DFT results

| crystal | symmetry | case | measured | theory | remark | result |
|---|---|---|---|---|---|---|
| Ga₂MnWO₈ | Cmmm | Sn on the Ga site, 1 in every 8 substituted | - | PBEsol+DMFT | - | highest long-lived on-site d-electron moment in the paramagnetic (PM) phase 3.107 Bohr magnetons; max. instantaneous d moment 3.290 Bohr magnetons |
| alpha-tin monoselenide | - | Al on the Sn site, 1 in every 16 substituted | - | r2SCAN+rVV10 | - | a-axis lattice constant 11.70 Å; b lattice parameter 4.101 Å; c 4.510 Å; avg. dopant–NN distance (3 neighbors) 2.426 Å; relative change in volume per atom -0.458 % |
| Nb3In | P4/mmm | - | Nb3In (Pm-3n): volume = 18.64 Å³/atom (diffraction) | optB88-vdW | - | atomic volume 19.1 Å³/atom |
| ordered WS₁.₄Se₀.₆ | Cm | - | WS1.4Se0.6 (hexagonal monolayer, P63/mmc): highest zone-centre phonon = 412.1 cm⁻¹ (monolayer, 300 K, micro-Raman) | PET-OMat-S+D3(BJ) (machine-learned potential) | without LO-TO splitting | ω_max(Γ) 418 cm-1 |
| D03 Fe₃Ga | - | Mn on the Ga site, 1 in every 8 substituted | - | LDA | doubtful: it includes the strain energy of another functional's geometry | ΔE_sub 1.50 eV |
| RbVO₃ (rubidium metavanadate) | Pbcm | (010) facet, 22.6 Å thick film | - | r²SCAN | - | electron affinity (EA) 3.32 eV |
| MgHgZn6S4Te4 | Pm | - | - | SevenNet-l3i5 (machine-learned potential) | - | atomic volume 26.1 Å³/atom |
| Ti₂NbRu₃ | - | (110)-oriented film, parent-cubic {110} orientation, with a thickness of about 9 Å | - | r²SCAN | - | near-Fermi-level density of states (DOS, window half-width ≈ 0.2 eV) 0.608 states/eV per atom |
| Mg₂Ti₃AlS₈ | R-3m | Ag on the Mg site, 1 in every 4 substituted | - | r²SCAN | - | a-axis lattice constant 7.251 Å; c 18.11 Å; avg. dopant–NN distance (4 neighbors) 2.449 Å; relative change in volume per atom -0.233 % |
| InAl₂NAs₂ | Cm | (010) facet, 3.7 Å thick film | - | r²SCAN | - | E_vac − E_VBM 5.81 eV |
| Pb4CdS3Se2 | R3m | (11-20) surface, 4.2 Å film | - | SevenNet-0 (machine-learned potential) | - | E_surf 0.13 J/m² |
| Ba₃Au₄Cu₂ | C2/m | - | - | MACE-MPA-0 (machine-learned potential) | - | K_0 41 GPa |